With r2SCAN, we obtain for Zr₈Ni₃Au [No. 21] an a-axis lattice constant of 5.255 Å, a cell length b of 9.376 Å and a unit cell dimension c of 9.275 Å.
Calculations on Li substituting for Pd in SrRhPdP2 [I-4m2] (1 in 5) with r2SCAN yield an a-axis lattice constant of 4.165 Å, a unit cell dimension c of 9.825 Å, a doped-site bond distance d_avg, averaged over the 4 nearest neighbours of 2.466 Å and a per-atom volume change ΔV/V0 of -0.049 %.
With r2SCAN, we obtain for Fe₂CoPt₂Ni [No. 99] an a-axis lattice constant of 2.678 Å, a unit cell dimension c of 10.82 Å, a density of 13.26 g cm⁻³, a mean nearest-neighbor separation of 2.580 Å and a minimum nearest-neighbour distance of 2.476 Å.
Calculations on Fe2Ni7 [P-31m] with r2SCAN yield an a-axis lattice constant of 4.309 Å, a unit cell dimension c of 6.053 Å, a density of 8.914 g cm⁻³, a mean nearest-neighbor separation of 2.467 Å and a minimum nearest-neighbour distance of 2.466 Å.
Calculations on roterbärite (CuPdBiSe₃) with HSE06 yield an a-axis lattice constant of 5.199 Å, a cell length b of 8.040 Å, a unit cell dimension c of 13.57 Å, a density of 7.213 g cm⁻³, a mean nearest-neighbor separation of 2.476 Å and a minimum nearest-neighbour distance of 2.411 Å. Experiment gives it a = 5.005, b = 7.992, c = 13.597 Å (diffraction, on the paper's own axes).
With PBEsol, we obtain for InGaSe₂ [No. 31] an a-axis lattice constant of 3.971 Å, a cell length b of 4.489 Å, a unit cell dimension c of 10.60 Å, a density of 6.019 g cm⁻³, a mean nearest-neighbor separation of 2.526 Å and an average nearest-neighbor distance around Ga (CN = 4) of 2.540 Å.
With r2SCAN, we obtain for Ba₂Zn₄Ga₃Ge [No. 21] an a-axis lattice constant of 6.315 Å, a cell length b of 6.333 Å and a unit cell dimension c of 10.95 Å.
With HSE06, we obtain for RbScHgF₆ [No. 149] an a-axis lattice constant of 5.926 Å.
With r2SCAN, we obtain for PdNiGe [P4/nmm] an a-axis lattice constant of 3.611 Å and a unit cell dimension c of 6.211 Å. Experiment gives it a = 3.595, c = 6.272 Å (PbFCl type, X-ray diffraction).
Calculations on Ge_{Cu} in stannite Cu₂CdSiTe₄ (1 out of 8) with r2SCAN yield an a-axis lattice constant of 6.214 Å, a unit cell dimension c of 12.01 Å, a doped-site bond distance d_avg, averaged over the 4 nearest neighbours of 2.870 Å and a per-atom volume change ΔV/V0 of 3.523 %.
With r2SCAN, we obtain for As_{Sn} in CaIrGaSn [No. 36] (1 out of 8) an a-axis lattice constant of 4.257 Å, a cell length b of 10.62 Å, a unit cell dimension c of 7.228 Å, a doped-site bond distance d_avg, averaged over the 12 nearest neighbours of 3.032 Å and a per-atom volume change ΔV/V0 of -1.027 %.
Calculations on NbIr₅Ga₄ [No. 123] with r2SCAN yield an a-axis lattice constant of 2.934 Å, a unit cell dimension c of 16.53 Å, a density of 15.56 g cm⁻³, a mean nearest-neighbor separation of 2.626 Å and a minimum nearest-neighbour distance of 2.596 Å.
With PBEsol, we obtain for Zr_{Hf} in HfVCo₄ [No. 216] (1 out of 4) an a-axis lattice constant of 6.618 Å, a doped-site bond distance d_avg, averaged over the 16 nearest neighbours of 2.783 Å and a per-atom volume change ΔV/V0 of 0.240 %.
With r2SCAN, we obtain for monoclinic tungsten diphosphide an a-axis lattice constant of 8.483 Å, a cell length b of 3.190 Å, a unit cell dimension c of 7.474 Å and a conventional unit cell angle β of 119.3 degrees. In experiments on WP2 (C2/m), a = 8.49, b = 3.162, c = 7.456 Å (alpha, monoclinic OsGe2-type, single crystal, single-crystal X-ray diffraction, on the paper's own axes).
With r2SCAN, we obtain for Ni_{Ru} in CsCl-type TiRu (1 out of 16) an a-axis lattice constant of 3.062 Å, a doped-site bond distance d_avg, averaged over the 8 nearest neighbours of 2.648 Å and a per-atom volume change ΔV/V0 of -0.474 %.
Calculations on Bi2SSe2 [R3m] with HSE06+D3 yield an a-axis lattice constant of 4.092 Å, a unit cell dimension c of 29.21 Å, a density of 7.148 g cm⁻³, a mean nearest-neighbor separation of 2.834 Å and an avg. interlayer spacing of 9.738 Å.
With r2SCAN, we obtain for S substituting for As (site 1 of 2) in Ga4As3Bi [C2] (1 in 18) an a-axis lattice constant of 8.256 Å, a cell length b of 11.73 Å, a unit cell dimension c of 4.139 Å, a doped-site bond distance d_avg, averaged over the 4 nearest neighbours of 2.535 Å and a per-atom volume change ΔV/V0 of 0.370 %.
Calculations on La₃Rh₉P₂ [No. 164] with r2SCAN yield an a-axis lattice constant of 6.154 Å and a unit cell dimension c of 7.414 Å.
With rVV10, we obtain for Ta substituting for Pb in PbO [P4/nmm] (12.5% Ta) an a-axis lattice constant of 4.091 Å, a unit cell dimension c of 4.849 Å, a doped-site bond distance d_avg, averaged over the 4 nearest neighbours of 1.963 Å and a per-atom volume change ΔV/V0 of -2.383 %.
Calculations on Ti₆ZnBi [No. 200] with r2SCAN yield an a-axis lattice constant of 5.174 Å.
Calculations on Cl_{S} (site 2 of 6) in Cd₂HgS₃ [No. 8] (1 out of 18) with r2SCAN yield an a-axis lattice constant of 15.50 Å, a cell length b of 4.197 Å, a unit cell dimension c of 9.977 Å, a doped-site bond distance d_avg, averaged over the 4 nearest neighbours of 2.841 Å and a per-atom volume change ΔV/V0 of 1.815 %.
Calculations on Al_{Cd} in cinnabar-phase cadmium(II) telluride (1 out of 12) with r2SCAN yield an a-axis lattice constant of 4.548 Å, a unit cell dimension c of 10.55 Å, a doped-site bond distance d_avg, averaged over the 4 nearest neighbours of 2.721 Å and a per-atom volume change ΔV/V0 of -0.360 %.
With r2SCAN, we obtain for InSn₂Te₃ [No. 164] an a-axis lattice constant of 4.467 Å, a unit cell dimension c of 10.95 Å, a density of 6.451 g cm⁻³, a mean nearest-neighbor separation of 3.155 Å and a minimum nearest-neighbour distance of 3.150 Å.
With r2SCAN, we obtain for Se_{As} (site 1 of 2) in Al₃PAsSb [No. 156] (1 out of 8) an a-axis lattice constant of 4.089 Å, a unit cell dimension c of 19.99 Å, a doped-site bond distance d_avg, averaged over the 4 nearest neighbours of 2.570 Å and a per-atom volume change ΔV/V0 of 0.014 %.